DFT results

When the (110) face of tetragonal ZrNb<sub>2</sub>Mo [P4/mmm] (thickness t = 9.1 Å) is calculated with GGA-PBEsol, the theoretical band gap is 0.00 eV.
We ran rVV10 on a free-standing 2D crystal of monoclinic HfSn<sub>3</sub>S<sub>5</sub>Se<sub>3</sub> [Pm] (1L) and found that its electron affinity is 5.96 eV.
We ran mTASK on a sheet of HfSn2Se6 [P-31m] (1 layer) and found that its electron affinity is 5.20 eV.
When orthorhombic ordered Rb<sub>0.5</sub>K<sub>0.5</sub>C [Pnma] is calculated with GGA-PBEsol, the elastic Debye temperature is 215.6 K.
We ran HSE on the (001) face of orthorhombic Sc<sub>3</sub>GeTe<sub>2</sub> [Fddd] (thickness t = 18.0 Å) and found that its density of states within about 0.2 eV of the Fermi level is 0.355 states/eV per atom.
When the point defect P<sub>Sb</sub> in tetragonal Li<sub>3</sub>SbS<sub>4</sub> [I-42m] (1 out of 8) is calculated with MACE-MPA-0 (machine-learned potential), the substitution energy is -0.45 eV.
When the point defect Al<sub>Zn</sub> (site 3 of 5) in monoclinic Hg<sub>2</sub>Zn<sub>5</sub>Te<sub>7</sub> [Cm] (x_Al = 10%) is calculated with GGA-PBEsol, the theoretical widest gap near the Fermi level is 0.350 eV and the theoretical gap between filled and empty levels is 0.000 eV.
We ran r²SCAN-L on orthorhombic Ru<sub>4</sub>Al<sub>3</sub>Ge<sub>3</sub> [Cmmm] and found that its theoretical band gap is 0.00 eV.
We ran r²SCAN+SOC on a free-standing 2D crystal of rhombohedral AlSiTe [R-3m] (1L) and found that its theoretical band gap is 1.74 eV.
When Ta substituting for Nb in ZrNbMn2 [Fm-3m] (1 in 8) is calculated with r²SCAN+rVV10, the substitution energy is -0.22 eV.
We ran HSE12s on a free-standing 2D crystal of hexagonal W<sub>2</sub>N<sub>3</sub> [P6<sub>3</sub>/mmc] (3-layer stack) and found that its theoretical band gap is 0.00 eV.
When a neutral La-on-Sn antisite in La2SnGe2 [P4/mbm] (30-atom cell, from the pure elements) is calculated with r²SCAN, the defect formation energy is 0.10 eV.
We ran LDA on B2 ScIr [Pm-3m] (remark: doubtful: it includes the strain energy of another functional's geometry) and found that its energy of formation is -1.04 eV/atom. Experiment gives it a formation enthalpy of -180 kJ/mol (give or take 0.031, by direct synthesis calorimetry).
When the (11-20) face of rhombohedral CoRhF<sub>6</sub> [R-3] (thickness t = 9.9 Å) is calculated with HISS (remark: doubtful: this k-mesh is coarse for a metal), the electron affinity is 7.57 eV.
When the neutral point defect Ga<sub>Ta</sub> (14-fold site) in orthorhombic Ta<sub>5</sub>GaB<sub>2</sub> [Fmmm] (vs. pure elements, 32 atoms/cell) is calculated with HSE (remark: doubtful: it includes the strain energy of another functional's geometry), the defect formation energy is 1.31 eV.
We ran r²SCAN on the (010) face of orthorhombic Pt<sub>2</sub>B [Pnnm] (thickness t = 8.4 Å) (remark: doubtful) and found that its density of states within about 0.2 eV of the Fermi level is 0.271 states/eV per atom.